{"formula": "RePt2", "sg": "Cmcm", "xc": "GGA-PBEsol", "calculated E_gap [eV]": 0.00}
{"formula": "CsYIn2Cl6", "sg": "R3", "xc": "GGA-PBEsol", "harmonic mean of the directional hole effective masses [m_e]": 1.271, "shear modulus (VRH average) [GPa]": 2.01, "Hill Young's modulus E_H [GPa]": 5.75, "C11 [GPa]": 20.85, "C12 [GPa]": 18.89, "C13 [GPa]": 11.09}
{"formula": "MgScIrCu", "sg": "F-43m", "xc": "BEEF-vdW", "density of states within about 0.2 eV of the Fermi energy [states/eV per atom]": 0.575, "mean Fermi velocity ⟨v_F⟩ [10⁵ m/s]": 4.658}
{"formula": "L12 tantalum trialuminide", "xc": "vdW-DF3-opt2", "remark": "without LO-TO splitting", "highest-frequency Γ mode without LO–TO splitting [cm⁻¹]": 331}
{"formula": "NaRhTe2", "sg": "R-3m", "xc": "r2SCAN+D3(BJ)-ATM", "lowest zone-centre optic mode frequency (negative when imaginary) [cm⁻¹]": 106.0}
{"formula": "Ga4TeSe2S", "sg": "Pm", "xc": "rVV10", "lowest zone-centre optic mode frequency (negative when imaginary) [cm⁻¹]": 52.45}
{"formula": "Zn3S2Se", "sg": "P3m1", "case": "+1.5% equibiaxial strain in (0001)", "xc": "PBE0@PBE", "calculated smallest direct gap [eV]": 3.389}
{"formula": "Ta3Cr", "sg": "Immm", "case": "constrained to the V3Cr lattice", "xc": "HSE06", "calculated E_gap [eV]": 0.00}
{"formula": "Nb2V2C3", "sg": "R3m", "xc": "GGA-PBEsol", "lowest zone-centre optic mode frequency (negative when imaginary) [cm⁻¹]": 80.00, "ρ_ab (phonon-limited, 300 K) [μΩ cm]": 55.45, "c-axis ρ_e-ph at 300 K [μΩ cm]": 82.53, "λ_ep": 0.635, "mean free path l_e of conduction electrons at 300 K [nm]": 3.133}
{"formula": "MgI2 (magnesium iodide)", "sg": "R-3m", "observed": "MgI2 (P-3m1): formation enthalpy -86 kcal/mol (298 K)", "xc": "RPA@r2SCAN", "enthalpy of formation [eV per atom]": -1.46}
{"formula": "Sc4AlN5", "sg": "I4/m", "xc": "LDA", "calculated smallest direct gap [eV]": 1.060}
{"formula": "NbSi2 (niobium disilicide)", "sg": "Cmcm", "observed": "NbSi2 (P6222): volume 14.60 Å³/atom (diffraction)", "xc": "rVV10", "volume per atom [A^3/atom]": 15.5}